Simulation summary

| crystal | symmetry | system | theory | remark | result | experimental value |
|---|---|---|---|---|---|---|
| cubic HgCd3Te4 | #215 | absolute temperature 300 K | r²SCAN+rVV10 | - | frequency below which phonons contribute 50% of κL 28 cm⁻¹; frequency below which phonons contribute 90% of κL 79 cm⁻¹ | - |
| orthorhombic CaZnOS | #62 | - | r2SCAN meta-GGA | - | rms displacement of O along the a axis at 298 K 0.089 Å; rms displacement of O along the b axis at 298 K 0.093 Å; √⟨u_c²⟩ of O at 298 K 0.087 Å; rms displacement of S along the a axis at 298 K 0.087 Å; rms displacement of S along the b axis at 298 K 0.084 Å; √⟨u_c²⟩ of S at 298 K 0.093 Å | - |
| 21R-Ba7Ca2Mn5O20 | - | - | HSE06 hybrid DFT | - | electronic part of the relative permittivity (εel) 4.06; refr. index 2.01; optical birefringence 0.111; sub-bandgap reflectance 0.113; electronic part of the polarisability (αel) 60.6 Å³ per formula unit | - |
| BaNd2In2O7 | P42/mnm | at 300 K | r2SCAN meta-GGA | - | frequency below which phonons contribute 50% of κL 44 cm⁻¹; frequency below which phonons contribute 90% of κL 176 cm⁻¹ | - |
| monoclinic Sr3Ta2O8 | #15 | - | r2SCAN meta-GGA | - | electronic part of the relative permittivity (εel) 3.51; ionic permittivity 7.04; refr. index 1.87; optical birefringence 0.051; sub-bandgap reflectance 0.093; electronic part of the polarisability (αel) 21.6 Å³ per formula unit | - |
| rhombohedral AgBiIn4S8 | #160 | - | r2SCAN meta-GGA | - | highest electromechanical coupling k² in the thickness-shear mode 0.6 %; thin-film piezo coefficient e31f (max.) 0.15 C m⁻²; largest piezoelectric energy harvesting (PEH) figure of merit 0.18 GPa | - |
| orthorhombic PbZrO3 | #38 | Pb(4f7/2) photoemission peak | HSE06 hybrid DFT | - | core-level binding energy referenced to the VBM 135.04 eV | - |
| orthorhombic PtGeSe | #29 | - | r2SCAN meta-GGA | - | C11 272 GPa; C12 69.5 GPa; C13 67.3 GPa; C22 259 GPa; C23 62.2 GPa; C33 279 GPa | - |
| YBiV2O8 | I-4m2 | electrons | HSE06 + spin-orbit coupling | - | 600 K Seebeck coefficient when doped to 1e+18 carriers per cubic centimeter -738 uV/K; 600 K Seebeck coefficient when doped to 1e+19 carriers per cubic centimeter -539 uV/K; 600 K Seebeck coefficient when doped to 1e+20 carriers per cubic centimeter -342 uV/K; 600 K Seebeck coefficient when doped to 1e+21 carriers per cubic centimeter -150 uV/K | - |
| rhombohedral Bi6O8S | #148 | - | r2SCAN meta-GGA | - | Raman shift of the strongest line 140 cm⁻¹; area percentage of the strongest Raman peak 28; Raman efficiency of the strongest peak 1400 ×10⁻⁹ per cm per sr; total Raman scattering efficiency 5100 ×10⁻⁹ per cm per sr; average ion-clamped dielectric constant 6.21 | - |
| NaSnP | P63mc | at 300 K | r²SCAN+rVV10 | - | phonon frequency at 50% of cumulative κ_lat (grain size 100 nm) 65 cm⁻¹; phonon frequency at 90% of cumulative κ_lat (grain size 100 nm) 91 cm⁻¹ | - |
| monoclinic CsSi(P2O7)F | #4 | - | r2SCAN meta-GGA | - | C46 0.0 GPa | - |
| orthorhombic BaBe2Si2O7 | #31 | mobile electrons | r²SCAN + spin-orbit coupling | - | 600 K Seebeck coefficient when doped to 1e+18 carriers per cubic centimeter -482 uV/K; 600 K Seebeck coefficient when doped to 1e+19 carriers per cubic centimeter -287 uV/K; 600 K Seebeck coefficient when doped to 1e+20 carriers per cubic centimeter -117 uV/K | - |
| cubic HfFeIrGa | #216 | - | r2SCAN meta-GGA | - | per-axis rms displacement of Hf atoms from equilibrium at 0 K 0.027 Å; per-axis rms displacement of Fe atoms from equilibrium at 0 K 0.039 Å; per-axis rms displacement of Ir atoms from equilibrium at 0 K 0.027 Å; per-axis rms displacement of Ga atoms from equilibrium at 0 K 0.039 Å | - |
| orthorhombic Cs2CuF4 | #64 | - | r2SCAN meta-GGA | - | ω_max 481 cm⁻¹; highest LO phonon frequency at Γ 481 cm⁻¹; ⟨ωph⟩ 187 cm⁻¹; Debye characteristic temperature from the first moment of the phonon spectrum 358 K; width of the widest forbidden frequency range between phonon bands 92 cm⁻¹; vibrational zero-point energy 34.7 meV/atom | - |
| trigonal BaAg2MgV2O8 | #147 | holes | HSE06 + spin-orbit coupling | - | 900 K Seebeck coefficient when doped to 1e+18 carriers per cubic centimeter 861 uV/K; 900 K Seebeck coefficient when doped to 1e+19 carriers per cubic centimeter 663 uV/K; 900 K Seebeck coefficient when doped to 1e+20 carriers per cubic centimeter 464 uV/K; 900 K Seebeck coefficient when doped to 1e+21 carriers per cubic centimeter 264 uV/K | - |
| orthorhombic LuTe3 | #63 | - | r²SCAN+rVV10 | - | volume per atom 29.1 Å³/atom | - |
| monoclinic Ba2GeS4 | #11 | mobile electrons | HSE06 + spin-orbit coupling | - | 900 K Seebeck coefficient when doped to 1e+18 carriers per cubic centimeter -676 uV/K; 900 K Seebeck coefficient when doped to 1e+19 carriers per cubic centimeter -478 uV/K; 900 K Seebeck coefficient when doped to 1e+20 carriers per cubic centimeter -283 uV/K; 900 K Seebeck coefficient when doped to 1e+21 carriers per cubic centimeter -114 uV/K | - |
| orthorhombic PbLa3VO8 | #63 | - | r2SCAN meta-GGA | - | volume per atom 16.1 Å³/atom | volume 16.06 Å³/atom (293 K, diffraction) |
| orthorhombic YAsS | #62 | - | r2SCAN meta-GGA | - | F_vib(50 K) 33 meV/atom; F_vib(100 K) 31 meV/atom; F_vib(200 K) 14 meV/atom; F_vib(298 K) -13 meV/atom; F_vib(600 K) -139 meV/atom; F_vib(1000 K) -365 meV/atom | - |
| stronadelphite (Sr5(PO4)3F) | - | F(1s) photoemission peak, reference: LiF, in space group 225 | r2SCAN meta-GGA | - | core-level shift (CLS) 0.79 eV; initial-state term of the binding energy shift ΔEB 1.62 eV; screening contribution to ΔEB -0.83 eV | - |
| monoclinic Sr2VN3 | #15 | mobile electrons | HSE06 + spin-orbit coupling | - | 600 K Seebeck coefficient when doped to 1e+18 carriers per cubic centimeter -605 uV/K; 600 K Seebeck coefficient when doped to 1e+19 carriers per cubic centimeter -408 uV/K; 600 K Seebeck coefficient when doped to 1e+20 carriers per cubic centimeter -219 uV/K; 600 K Seebeck coefficient when doped to 1e+21 carriers per cubic centimeter -74 uV/K | - |
| rhombohedral Mg2Ni3P | #166 | - | r2SCAN meta-GGA | - | ħω_p 5.0 eV; root-mean-square Fermi velocity 0.49 ×10⁶ m/s; sum of the spin-up and spin-down DOS at the Fermi energy 0.52 per eV per atom; dimensionless electron–phonon coupling (EPC) strength λ 0.34; transport electron-phonon coupling constant 0.39; phonon energy at which the cumulative transport electron-phonon coupling reaches half its total 23 meV | - |
| wurtz-stannite Cu2CdSiS4 | - | - | HSE06 hybrid DFT | - | electronic part of the relative permittivity (εel) 6.00; refr. index 2.45; optical birefringence 0.051; sub-bandgap reflectance 0.177; electronic part of the polarisability (αel) 22.8 Å³ per formula unit | - |
| cubic ZrOSe | #198 | mobile electrons | HSE06 + spin-orbit coupling | - | (S²σ/τ)_max at T = 300 K 19 ×10¹⁰ W/(m K² s); (S²σ/τ)_max at T = 600 K 41 ×10¹⁰ W/(m K² s); (S²σ/τ)_max at T = 900 K 52 ×10¹⁰ W/(m K² s) | - |
| tetragonal CaAgF4 | #140 | - | r2SCAN meta-GGA | - | calculated smallest valence-to-conduction band separation at the same k-point 1.43 eV | - |
| In3AsSe3 | Cm | - | r²SCAN + spin-orbit coupling | The undoped crystal's own electrons and holes change the coefficient by 10 μV/K or more up to 10¹⁸ per cm³ at 600 K and up to 10¹⁹ at 900 K, and the second set's often at heavier doping and lower temperature too. Those values, of which some even have their sign reversed, hang on the gap, and on giving electrons and holes the same relaxation time. r2SCAN usually makes a gap too narrow. HSE06 gives these bands a gap of 0.91 eV | Seebeck coefficient S (undoped, DOS scattering, 300 K) -733 uV/K; Seebeck coefficient S (undoped, DOS scattering, 600 K) -346 uV/K; Seebeck coefficient S (undoped, DOS scattering, 900 K) -225 uV/K | - |
| Sr4OBr6 | P63mc | - | r²SCAN+rVV10 | - | isochoric specific heat capacity (298 K) 0.311 J/g·K | - |
| BaSi7P10 | P1 | - | r2SCAN meta-GGA | - | Froehlich coupling parameter of the electron polaron 0.455; electron polaron binding energy 11 meV; electron-polaron mass m_pol 0.40 mₑ; average LO phonon energy 24 meV | - |
| Rb6Si2O7 | P21/c | electrons | HSE06 + spin-orbit coupling | - | 600 K Seebeck coefficient when doped to 1e+18 carriers per cubic centimeter -475 uV/K; 600 K Seebeck coefficient when doped to 1e+19 carriers per cubic centimeter -280 uV/K; 600 K Seebeck coefficient when doped to 1e+20 carriers per cubic centimeter -110 uV/K | - |
| tetragonal HfZrGe2O8 | #119 | - | r2SCAN meta-GGA | - | per-axis rms displacement of Hf atoms from equilibrium at 298 K 0.054 Å; per-axis rms displacement of Zr atoms from equilibrium at 298 K 0.055 Å; per-axis rms displacement of Ge atoms from equilibrium at 298 K 0.056 Å; per-axis rms displacement of O atoms from equilibrium at 298 K 0.080 Å | - |
| Ba3ZrRu2O9 | P63/mmc | - | r2SCAN meta-GGA | - | first-neighbor distance r(Ru–O) 2.00 Å; first-neighbor distance r(Zr–O) 2.09 Å; first-neighbor distance r(Ba–O) 2.87 Å | - |